{"compound": "BiCu2Pt", "space_group": "No. 216", "method": "DFT-PBEsol", "heat of formation [eV/atom]": 0.12}
{"compound": "PtK2I4", "space_group": "No. 123", "method": "DFT-r2SCAN", "heat of formation [eV/atom]": -1.04}
{"compound": "CdAgLaAs2", "space_group": "No. 156", "method": "DFT-r2SCAN", "heat of formation [eV/atom]": -0.84}
{"compound": "GaCsSe2", "space_group": "No. 15", "method": "DFT-r2SCAN", "heat of formation [eV/atom]": -1.16}
{"compound": "PtCeN", "space_group": "No. 63", "method": "DFT-r2SCAN", "heat of formation [eV/atom]": -1.06}
{"compound": "Mg5Sb2Te2", "space_group": "No. 166", "method": "optB86b-vdW", "heat of formation [eV/atom]": -0.58}
{"compound": "C3N4", "space_group": "No. 121", "method": "DFT-r2SCAN", "heat of formation [eV/atom]": 0.57}
{"compound": "CrKSe3", "space_group": "No. 63", "method": "r2SCAN+rVV10", "heat of formation [eV/atom]": -0.87}
{"compound": "BaOHI", "space_group": "No. 160", "method": "DFT-r2SCAN", "heat of formation [eV/atom]": -2.03}
{"compound": "SnSr2Se4", "space_group": "No. 122", "method": "r2SCAN+rVV10", "heat of formation [eV/atom]": -1.49}
{"compound": "TaNbO4Br2", "space_group": "Cm", "method": "HSE06+D3", "heat of formation [eV/atom]": -2.21}
{"compound": "Rb3Lu2As3O12", "space_group": "No. 230", "method": "DFT-r2SCAN", "heat of formation [eV/atom]": -2.24}
{"compound": "MnNiCuGe2", "space_group": "Pmma", "method": "DFT-r2SCAN", "heat of formation [eV/atom]": -0.12}
{"compound": "CeSr2O4", "space_group": "No. 55", "method": "DFT-r2SCAN", "heat of formation [eV/atom]": -3.33}
{"compound": "D023 Al3Zr", "space_group": "No. 139", "method": "DFT-r2SCAN", "heat of formation [eV/atom]": -0.53, "lab value": "formation enthalpy = -0.5348 eV/atom (D023 tetragonal (tI16), 298 K, solution calorimetry in liquid Al)"}
{"compound": "Re2YSiC", "space_group": "No. 63", "method": "DFT-r2SCAN", "heat of formation [eV/atom]": -0.54}
{"compound": "TlBaScBr6", "space_group": "P-1", "method": "r2SCAN+rVV10", "heat of formation [eV/atom]": -1.95}
{"compound": "TlKI2", "space_group": "No. 123", "method": "r2SCAN+rVV10", "heat of formation [eV/atom]": -1.19}
{"compound": "Nb3Sr4NaO12", "space_group": "No. 148", "method": "DFT-r2SCAN", "heat of formation [eV/atom]": -3.11}
{"compound": "Nb6MoGe3B8", "space_group": "P3m1", "method": "DFT-r2SCAN", "heat of formation [eV/atom]": -0.64}
{"compound": "NbCuSe2", "space_group": "No. 186", "method": "r2SCAN+rVV10", "heat of formation [eV/atom]": -0.71}
{"compound": "LiN3", "space_group": "No. 12", "method": "DFT-r2SCAN", "heat of formation [eV/atom]": -0.16, "lab value": "formation enthalpy = 10.8 kJ/mol (298 K)"}
{"compound": "GaPtZr", "space_group": "No. 216", "method": "DFT-r2SCAN", "heat of formation [eV/atom]": -0.94}
{"compound": "GaTlF4", "space_group": "No. 15", "method": "DFT-HSE06", "heat of formation [eV/atom]": -2.51}